| compound | symmetry | theory | remark | result | observed |
|---|---|---|---|---|---|
| intermetallic MgRh₂Ga | P4/mmm, tetragonal | r2SCAN | - | permittivity at 633 nm (ε1) -1.7; permittivity at 633 nm (ε2) 16 | - |
| C₄H₁₀Cl₂N₁₀Zn | C2/c, monoclinic | r2SCAN+rVV10 | - | volume 11 Å³/atom | volume = 11.06 Å³/atom (120 K, diffraction) |
| intermetallic Sc₃Ru₂Ag | P4/mmm, tetragonal | r2SCAN | - | colour CIELAB (L*) 72; colour CIELAB (a*) 5; colour CIELAB (b*) 0.00; colour CIELAB (C*) 5 | - |
| U₂N₂Se | P3̄m1, trigonal | r2SCAN | - | largest spin moment within a sphere 1.55 μB | ordered moment = 2.2 μB (for U, 4.2 K) |
| Rb₂LiLuSb₂ (rubidium lithium lutetium antimonide) | Ibam, orthorhombic | r2SCAN+rVV10 | - | hole mass (along a) 0.54 m_e; hole mass (along c) 0.60 m_e; hole mass (along b) 9.9 m_e | - |
| Rb₂TmInI₆ (rubidium thulium indium iodide) | R3̄, rhombohedral | r2SCAN+rVV10 shifted to the HSE06 gap | 4f levels left out | onset of direct absorption at 1 per μm 3.27 eV; calculated onset above band gap 0.01 eV; onset of direct absorption at 10 per μm 3.51 eV; direct absorption at 589 nm 0.00 per μm; efficiency of an ideal solar cell 0.5 μm thick by direct absorption 2.4 % | - |
| intermetallic La₃Pd₃Au | C2/m, monoclinic | r2SCAN | - | states at the Fermi level per eV per atom of its element (La 5d) 0.99; states at the Fermi level per eV per atom of its element (La 4f) 0.089; states at the Fermi level per eV per atom of its element (Pd 4d) 0.12; states at the Fermi level per eV per atom of its element (Au 5d) 0.067 | - |
| ordered Cs₁.₅Na₀.₅AgH₃ | P3̄m1, trigonal | r2SCAN | - | energy of formation -0.2 eV/atom | - |